Crystal & Space group & lab value & Functional & Calculated minimum vertical band gap in the presence of SOC [eV] \\
\hline
GaTiTaO$_6$ & P4$_2$nm & - & r2SCAN & 2.32 \\
K$_3$BiO$_4$ & P-1 & - & r2SCAN & 1.89 \\
Fe$_2$HfSi & Fm-3m & - & r2SCAN & 0.77 \\
YSbF$_8$ & P2$_1$/m & - & r2SCAN & 4.78 \\
Sr$_5$Sn$_2$As$_6$ & Pbam & - & r²SCAN+rVV10 & 0.39 \\
ordered BaHf$_{0.5}$Ti$_{0.5}$O$_3$ & P4mm & - & r2SCAN & 2.98 \\
LaBi$_5$O$_9$ & Cm & - & r2SCAN & 1.61 \\
Cs$_2$SnI$_4$Br$_2$ & C2/m & Cs2SnI4Br2 (alloy, Fm-3m): band gap = 1.4 eV (film, from diffuse reflectance spectra) & r²SCAN+rVV10 & 0.46 \\
Ba$_6$TeSe$_3$S$_2$ & C2/m & - & r²SCAN+rVV10 & 1.94 \\
SrMgSbF & P4/nmm & - & r2SCAN & 1.37 \\
Zn$_2$HfO$_4$ & C2/m & - & r2SCAN & 3.32 \\
CaHfGe2O7 & C2 & - & r2SCAN & 4.74 \\
hafnium(IV) fluoride (HfF$_4$) & P4$_2$/m & - & r2SCAN & 6.60 \\
CdSbS2Br & C2/m & - & r²SCAN+rVV10 & 1.87 \\
Cu2CdGeTe3S & Cm & - & r²SCAN+rVV10 & 0.22 \\
scheelite-type LiBiF$_4$ & - & - & r2SCAN & 4.71 \\
Bi$_6$MoO$_{12}$ & R-3 & - & r2SCAN & 2.17 \\
BaSr$_2$Hf$_2$O$_7$ & I4/mmm & - & r2SCAN & 4.25 \\
Na2W4O13 & C2/m & - & r2SCAN & 2.44 \\
Na$_2$Ba$_2$UO$_2$S$_4$ & P-1 & - & r2SCAN & 1.36 \\
MgHg3Se4 & I-42m & - & r²SCAN+rVV10 & 0.21 \\
Ca2MgTeO6 & P21/c & - & r2SCAN & 4.27 \\
La$_6$UO$_{12}$ & R-3 & - & r2SCAN & 2.13 \\
Ba2BiSbO6 & Fm-3m & - & r2SCAN & 3.12 \\